DFT results

At the GGA-PBEsol level, MgZn2O3 (P3m1) (+2.4% biaxial strain in the (0001) plane, other dimensions held) shows a theoretical electronic band gap of 1.09 eV. In the lab, MgZn2O3 (alloy, P63mc) shows a band gap of 3.99 eV (film, optical transmission).
At the GGA-PBE level, triclinic CsSrBr3 (cesium strontium bromide) (P1) shows a volume per atom of 43.8 Å³/atom.